B2PN (P-4m2) was studied in AM05, where its electron band mass equals 0.27 m_e.
Mg2TiRh4In (P4/mmm) was studied in PET-OMat-S (machine-learned potential), where its ΔH_f equals -0.65 eV atom⁻¹.
ZrIn2Si (I4/mmm) was studied in DFT (PBEsol), where its B_0 equals 99 GPa.
beryllium telluride (BeTe) (F-43m) (applied [110]–[001] shear of +1.12%) was studied in hybrid DFT (HSE06), where its calculated minimum direct energy gap equals 4.377 eV. In experiments on unstrained BeTe (zinc blende, F-43m), the smallest direct gap is 4.1 eV (300 K, optical reflection).
Within DFT (PBEsol), V (Im-3m) is found to have a density of electronic states g(E) within roughly 0.4 eV on either side of the Fermi level of 1.634 states/eV per atom, a ħω_p (directional average) of 8.411 eV and a mean ρ_0 × λ over crystal directions of 3.381 10⁻¹⁶ Ω m². In the lab, it shows a plasma energy of 4.9 eV (295 K, Drude fit).
ordered Mg0.5Cd0.25Zn0.25Te (Amm2) was studied in DFT-LDA, where its ΔH_f equals -0.59 eV atom⁻¹.
Within DFT-LDA, Zr3SSeTe4 (P3m1) (biaxial ε_∥ = -2%, (0001) plane) is found to have a calculated band-gap energy of 0.00 eV.
Within rev-vdW-DF2, V2Cu (Fmmm) (cell parameters taken from V2Pd) is found to have a calculated band-gap energy of 0.00 eV.
Within HSE12, TaRhZn2 (P4mm) is found to have a calculated band-gap energy of 0.00 eV.
Ca2Fe4B4ON (Cmmm) was studied in DFT-LDA, where its magnetization M equals 0.42 μ_B/atom.
Within DFT (PBEsol), Mg4GeSe4S (Cm) is found to have a B_0 of 67 GPa.
Ge7S5SeTe (R3m) was studied in MACE-MPA-0 (machine-learned potential), where its elastic tensor component C44 equals 21.33 GPa, its Hill-averaged Poisson ratio equals 0.307, its polycrystalline longitudinal sound velocity equals 3.513 km s⁻¹, its polycrystalline transverse sound velocity equals 1.852 km s⁻¹ and its Debye temperature Θ_D from the average sound velocity equals 218.2 K.